DFT results

Task: estimate the DFT (PBEsol) result for the (11-20) facet of tungsten molybdenum carbide (WMoC) (space group No. 156) (6.1 Å thick layer).
Answer: specific surface energy 3.5 J/m2

Measurements on TiO2 (P42/mnm) find a volume of 10.39 Å³/atom (300 K, diffraction).
Q: What does DFT (PBEsol) give for rutile TiO2 (space group P42/mnm)?
A: The average volume per atom is 10 Å³/atom.

Q: What does PET-OMAD-S (machine-learned potential) give for a Ge-on-Al substitution (GeAl) (next to 3 As and 1 Sb) in Al<sub>3</sub>As<sub>2</sub>Sb (space group No. 8) (1 in every 15 substituted)?
A: The ΔE<sub>sub</sub> is 1.0 eV.

Task: estimate the DFT (PBE) result for Sc2CN (space group P4/mmm).
Answer: density of states N(E) averaged over approximately E<sub>F</sub> ± 0.2 eV 0.444 states/eV per atom and mean magnitude of the group velocity on the Fermi surface 5.201 10⁵ m/s

Measurements on LaMn2Si2 (I4/mmm) find a volume of 18.03 Å³/atom (diffraction).
Q: What does DFT (PBEsol) give for lanthanum manganese silicide (LaMn<sub>2</sub>Si<sub>2</sub>) (space group No. 139)?
A: The average volume per atom is 17 Å³/atom.

Task: estimate the DFT (PBEsol) result for a Ga-on-Si substitution (GaSi) (site 3 of 6) in Ge<sub>2</sub>Si<sub>3</sub> (space group No. 8) (1 in every 18 substituted).
Answer: computed largest energy gap near the Fermi level 0.379 eV and computed energy gap between occupied and unoccupied states 0.000 eV

Q: What does rigid-ion Morse (force field) give for SnTiSiO<sub>6</sub> (space group No. 1) (remark: doubtful: it relaxed to a cell whose proportions differ from the given one's by over 8%)?
A: The polycrystalline shear wave velocity is 2.033 km s⁻¹ and the elastic Debye temperature θ<sub>D</sub> is 256.1 K.

Q: What does MACE-MPA-0 (machine-learned potential) give for the (0 0 1) facet of Ni-In-Bi compound Ni<sub>3</sub>In<sub>2</sub>Bi<sub>2</sub> (space group No. 12) (5.2 Å thick layer)?
A: The specific surface energy is 0.3 J/m2.

Task: estimate the SevenNet-0+D3(BJ) (machine-learned potential) result for ReSTe(0 0 1) (space group No. 216) (10.2 Å thick layer).
Answer: specific surface energy 0.6 J/m2

When GeS (orthorhombic layered, Pnma) is measured, the ionisation energy is 5.74 eV (XPS).
Task: estimate the HSE06@PBE result for an ultrathin sheet of orthorhombic GeS (3 monolayers).
Answer: ionisation energy 5.4 eV

Q: What does HSE06 hybrid DFT give for Al4B4N4AsP3 (space group P-6m2)?
A: The computed bandgap is 0.4 eV.

Measurements on bulk SiO2 (P42/mnm) find an optical gap of 8.75 eV (single crystal, 290 K, optical absorption threshold).
Task: estimate the HSE06@PBE result for rutile-type SiO<sub>2</sub>(1 1 0) (5.9 Å thick layer).
Answer: computed bandgap 6.1 eV

Task: estimate the r2SCAN+rVV10 result for a neutral vacant W site (VW) in W-Al compound WAl<sub>5</sub> (space group No. 182) (Al-rich case, periodic cell with 36 atoms) (remark: doubtful: it includes the strain energy of another functional's geometry).
Answer: defect formation enthalpy ΔH<sub>f</sub> 1.9 eV

Q: What does DFT (PBE) give for the (11-20) facet of strontium silver arsenide (SrAgAs) (space group No. 194) (8.9 Å thick layer)?
A: The computed min. direct gap is 0.226 eV.

Q: What does DFT-LDA give for L10 NiFe(1 0 1) (6.2 Å thick layer)?
A: The density of states N(E) averaged over approximately E<sub>F</sub> ± 0.2 eV is 0.959 states/eV per atom, the spin polarization near the Fermi level is -67.20 % and the maximum local spin moment is 2.950 Bohr magnetons.

Task: estimate the DFT-LDA result for the (0 1 0) facet of In-Sn compound In<sub>4</sub>Sn (space group No. 12) (5.3 Å thick layer).
Answer: WF 4.2 eV

Task: estimate the r2SCAN+D4 result for a neutral vacant In site (VIn) in Rb-Au-In compound RbAu<sub>4</sub>In<sub>2</sub> (space group No. 140) (28-site supercell, all Δμ = 0 relative to the elemental phases) (remark: doubtful: it includes the strain energy of another functional's geometry).
Answer: defect formation enthalpy ΔH<sub>f</sub> 1.6 eV

Task: estimate the DFT (PBE) result for Al<sub>2</sub>Ga<sub>2</sub>NAs<sub>3</sub> (space group No. 5).
Answer: harmonic mean of the directional hole effective masses 0.124 m_0 and enthalpy of mixing ΔH<sub>mix</sub> from the I-42m end members Ga<sub>4</sub>NAs<sub>3</sub> and Al<sub>4</sub>NAs<sub>3</sub> -1.486 meV/atom

Task: estimate the PBE+D3(BJ) result for an ultrathin sheet of TiPS<sub>3</sub> (space group No. 148) (number of layers: 1).
Answer: computed bandgap 0.0 eV

As measured, Cs2S3 (Cmc21) has a volume of 34.21 Å³/atom (diffraction).
Q: What does DFT (PBEsol) give for cesium sulfide (Cs<sub>2</sub>S<sub>3</sub>) (space group No. 36)?
A: The average volume per atom is 33 Å³/atom.

Task: estimate the HSE06@PBE result for an ultrathin sheet of In<sub>4</sub>Se<sub>3</sub>S (space group No. 8) (2 monolayers) (remark: doubtful).
Answer: electron affinity (EA) 4.3 eV

Task: estimate the r2SCAN+D3(BJ) result for a sheet of La2GeBr2 (space group R-3m) (3 layers).
Answer: cleavage energy E<sub>cl</sub> 0.2 J/m2

Task: estimate the PBE0@PBE result for GeSi<sub>5</sub>N<sub>8</sub> (space group No. 6).
Answer: computed largest energy gap near the Fermi level 6.345 eV and computed energy gap between occupied and unoccupied states 6.345 eV

Task: estimate the PBE+D3(BJ) result for a sheet of BiSbSTe2 (space group R3m) (1 layer).
Answer: computed min. direct gap 1.285 eV